Simulation summary

Formula & Symmetry & System & Functional & Remark & Result & experimental value \\
\hline
A-type scandium oxide & - & - & GGA-PBEsol & - & lowest q = 0 optical phonon frequency ν$_{opt}$ (minus sign if imaginary) 186.9 cm^-1; mean electronic dielectric constant ε$_∞$ 5.195; mean long-wavelength refractive index 2.279; n$_e$ − n$_o$ -0.107 & Sc2O3 (Ia-3): electronic permittivity = 4 (from n squared), refractive index = 1.9943 (single crystal, at 589.3 nm, small-prism refractometry) \\
AlRh$_4$Sc$_2$Zn & R$\bar{3}$m & - & HSE & - & DOS within ~0.2 eV of E$_F$ 0.254 states/eV per atom & - \\
FePt$_3$Rh$_2$ & Cm & keeping the FeCo$_2$Pt$_3$ lattice & optPBE-vdW & - & magnetization M 0.42 Bohr magnetons per atom & - \\
Ni$_4$PdPt$_3$ & P4mm & - & LDA & - & lowest q = 0 optical phonon frequency ν$_{opt}$ (minus sign if imaginary) 60.99 cm^-1 & - \\
tetragonal PbSnCdBeP₄ & I4̄ & - & r²SCAN & doubtful: the gap is so narrow that the bands may be inverted & harmonic mean of the directional hole effective masses 0.131 m₀ & - \\
Al$_6$AsP$_3$Sb$_2$ & P3m1 & - & GGA-PBEsol & - & single-crystal elastic constant C33 139.5 GPa; single-crystal elastic constant C44 31.90 GPa; ν$_{VRH}$ 0.274; hardness (Vickers, empirical estimate) 5.625 GPa; isotropic aggregate V$_P$ 5.964 km s⁻¹; polycrystalline shear wave velocity 3.330 km s⁻¹ & - \\
AsC$_2$V$_4$Zn & P$\bar{6}$m2 & under uniaxial strain of -0.75% in the [11$\bar{2}$0] direction & r²SCAN & - & mean transverse strain ε$_{trans}$ 0.186 % & - \\
Ba$_2$IrO$_4$ & I4/mmm & under biaxial strain of +2% in the (001) plane & PET-OMat-S (machine-learned potential) & - & V/N 16.3 Å^3/atom & - \\
Au$_3$Cu$_2$Sn & Cmmm & - & GGA-PBEsol & - & DOS within ~0.2 eV of E$_F$ 0.292 states/eV per atom; isotropic shear modulus μ (Hill approximation) 23.20 GPa; Hill-averaged Young's modulus 65.96 GPa; ν$_{VRH}$ 0.422; isotropic aggregate V$_P$ 3.452 km s⁻¹; polycrystalline shear wave velocity 1.270 km s⁻¹ & - \\
CoPd$_3$Ti$_8$ & P4/mmm & under biaxial strain of +1% in the (110) plane & MACE-MPA-0 (machine-learned potential) & - & V/N 15.7 Å^3/atom & - \\
CdFeMg$_5$ & Ama2 & - & SevenNet-l3i5 (machine-learned potential) & not the ground state & V/N 20.4 Å^3/atom & - \\
Bi$_2$O$_9$Si$_3$ & P6$_3$/m & under biaxial strain of -1.5% in the (10$\bar{1}$0) plane & B3PW91 & - & calculated smallest direct gap 5.327 eV & - \\
HfMo$_6$P$_4$ & P$\bar{6}$m2 & at 3 gigapascals & r²SCAN & - & V/N 14.6 Å^3/atom & - \\
CdHg$_2$Te$_5$Zn$_2$ & R3m & - & r²SCAN & - & CBM effective mass 0.04 m₀ & - \\
SnS & Pm-3m & - & GGA-PBEsol & - & DOS within ~0.2 eV of E$_F$ 0.511 states/eV per atom; average v$_F$ 6.615 10⁵ m/s & - \\
Al$_3$ReSi$_2$Zr$_3$ & P$\bar{6}$2m & under uniaxial strain of +1% in the [0001] direction & PET-OMAD-S (machine-learned potential) & - & strain energy per atom 0.835 meV per atom; uniaxial tensile stress (negative in compression) 1.595 GPa & - \\
GaHf$_4$N$_2$Ni & P$\bar{6}$m2 & - & mBEEF & - & heat of formation -1.08 eV per atom & - \\
C10H8P3O6V & C2 & - & rVV10 & - & lowest q = 0 optical phonon frequency ν$_{opt}$ (minus sign if imaginary) -210.3 cm^-1 & - \\
NbSeSi & P4/nmm & - & PET-MAD-S 1.6 (machine-learned potential) & doubtful: it includes the strain energy of another functional's geometry & heat of formation -0.78 eV per atom & - \\
Cl$_4$Cs$_3$Rb & Im$\bar{3}$m & - & PET-MAD-S 1.6 (machine-learned potential) & - & isotropic shear modulus μ (Hill approximation) 12.47 GPa; Hill-averaged Young's modulus 30.13 GPa; single-crystal elastic constant C11 38.98 GPa; single-crystal elastic constant C12 6.28 GPa; single-crystal elastic constant C44 10.40 GPa; ν$_{VRH}$ 0.208 & - \\
MoCo4Al5 & P4/mmm & -2.4% biaxial strain in the (001) plane & r²SCAN+SOC & doubtful & strain energy per atom 6.264 meV per atom & - \\
Ru3CoAgAl4 & Fmm2 & +1.2% biaxial strain in the (001) plane & GGA-PBEsol & - & V/N 13.8 Å^3/atom & - \\
Cl$_6$GaIn & C2 & - & rev-vdW-DF2 & - & heat of formation -1.23 eV per atom & - \\
magnesium orthogermanate (Mg$_2$GeO$_4$) & Fd$\bar{3}$m & - & SevenNet-0 (machine-learned potential) & - & V/N 10.4 Å^3/atom & volume = 10.01 Å³/atom (diffraction) \\